Simulation summary

Ca1 La2 Se4 [I-42d], substitutional I impurity at the Se site (I_Se), 1 in 16 by rev-vdW-DF2 => computed largest gap near EF 1.786 eV, computed electronic gap between occupied and empty levels 0.000 eV
As1 Br6 Cs2 Na1 [Fm-3m], neutral Na interstitial (Na_i), 30-atom cell by DFT-PBEsol => computed largest gap near EF 2.345 eV, computed electronic gap between occupied and empty levels 0.000 eV
Ba1 Se3 Ti1 [P3m1], substitutional As impurity at the Se site (As_Se) (9-fold site), 11.1% As by DFT-r2SCAN => computed largest gap near EF 0.619 eV, computed electronic gap between occupied and empty levels 0.000 eV; vs expt.: undoped Ba1 Se3 Ti1 (P31c): band gap = 0.2 eV (lowest absorption edge in polarised infrared transmission)
monoclinic Y2O3 by DFT-HSE06 => computed largest gap near EF 5.630 eV, computed electronic gap between occupied and empty levels 5.630 eV; vs expt.: Y2O3 (Ia-3): band gap = 5.6 eV (approximate)
Cu1 Ga1 Se4 Sn1 [I-4], neutral Se vacancy (V_Se), 35-atom cell by r2SCAN+SOC => computed largest gap near EF 0.799 eV, computed electronic gap between occupied and empty levels 0.799 eV; vs expt.: undoped Cu1 Ga1 Se4 Sn1 (tetragonal): band gap = 1.42 eV
double perovskite Sr2InSbO6 by DD-r2SCANH => computed largest gap near EF 4.776 eV, computed electronic gap between occupied and empty levels 4.776 eV; vs expt.: optical gap = 4.0 eV (roughly, leaving aside a weak absorption at lower energies, at room temperature, by diffuse reflectance, on a powder)
Cl9 Cs5 Nb2 S4 [Immm], substitutional Br impurity at the Cl site (Br_Cl) (site 2 of 3), 1 in 18 by r2SCANh => computed largest gap near EF 2.743 eV, computed electronic gap between occupied and empty levels 2.743 eV
K2YSbS4 [P2/m], neutral Cu interstitial, 32-atom cell by DFT-HSE06 (remark: doubtful) => computed largest gap near EF 0.937 eV